Crystal	Space group	System	Functional	Remark	Theoretical bandgap energy [eV]	observed
γ-Ge$_{3}$N$_{4}$	-	-	r²SCAN50	-	6.39	-
marcasite FeS2	Pnnm	+2.4% uniaxial strain along [010], other dimensions held	DFT-HSE06	-	2.21	-
RuFe$_{2}$ZnC	No. 123	at 10 GPa	DFT-PBEsol	-	0.00	-
CoPd$_{4}$	No. 139	spins up-up-down	BEEF-vdW	-	0.00	-
GeSb$_{2}$Te$_{4}$	No. 166	+4.5% biaxial strain in the (0001) plane, other dimensions held	revTPSS	-	0.00	-
Na$_{8}$Ba$_{2}$Bi$_{3}$Sb	No. 6	-	DFT-HSE06	-	0.81	-
PbSnS$_{2}$	No. 38	on the lattice of PbSnSe2	DFT-HSE06	-	1.52	unstrained PbSnS2 (Pnma): optical gap 1.05 eV
BaBiSbB$_{2}$O$_{7}$	No. 146	-	DFT-HSE06	-	3.65	-
Na$_{3}$Ag$_{3}$As$_{2}$	No. 166	-	TASK	-	1.18	-
Cs$_{2}$CdSi	No. 63	on the lattice of Cs2ZnSi	DFT-HSE06	-	0.60	-
ordered InAs$_{0.5}$Sb$_{0.5}$	No. 8	-	HSE12s	-	0.00	InAs0.5Sb0.5 (alloy, zinc blende, F-43m): band gap 0.11 eV (film, 5 K, magneto-infrared transmission)
CsNiO$_{2}$	No. 63	spins alternating (010) planes	PBEsol+SOC	doubtful: so small a gap may close between the k-points	0.04	-
PbHg2Te3	P-3m1	at 1 GPa	TM	-	0.00	-
low cristobalite (SiO$_{2}$)	-	-	GW (G0W0 from HSE06)	-	9.27	SiO2 (phase not stated): band gap 9.0 eV (indirect)
Sb$_{7}$PS$_{12}$	No. 6	-	B3LYP	-	2.00	-
Ba2OHI	P-1	P-1 order with 43% unlike pairs	r²SCAN50	-	6.77	-
Y$_{6}$Ir$_{4}$AgAu	No. 139	-	DFT-HSE06	-	0.00	-
Cs$_{2}$GeClBr$_{3}$	No. 71	-2% biaxial strain in the (001) plane	vdW-DF-C09	-	1.26	-
V$_{6}$Cr$_{2}$Mo$_{3}$In	No. 71	-	SCAN+rVV10	-	0.00	-
Ni7Cu2	P-62m	-	DFT-HSE06	-	0.00	-
orthorhombic ZnSiN$_{2}$	-	-	PBE0	-	5.58	-
Mo$_{4}$Au	No. 69	-	optB88-vdW	-	0.00	-
V$_{3}$Cr$_{2}$	No. 139	-	DFT-r2SCAN	-	0.00	-
Zr$_{2}$GeP$_{3}$	No. 115	on the lattice of Zr2GeAs3	DFT-PBEsol	-	0.00	-